Simulation summary

BiNbO4 (bismuth niobate) [Pnna]
functional: HSE06+D3
volume: 13.5 Å³/atom
experiment: volume 13.83 Å³/atom (diffraction)

orthorhombic NGO
functional: r²SCAN
remark: the highest of several in any direction
LO phonon at Γ: 649 cm⁻¹

zinc-blende AlAs [F-43m]
functional: GGA-PBEsol
highest phonon at Γ with LO-TO splitting: 389 cm⁻¹
LO phonon at Γ: 389 cm⁻¹
experiment: zone-centre LO phonon 403.7 cm⁻¹ (cubic, 298 K, Raman scattering)

MgBr2 (magnesium bromide) [P-3m1]
functional: r2SCANh
calculated band gap: 5.90 eV
experiment: band gap 8.2 eV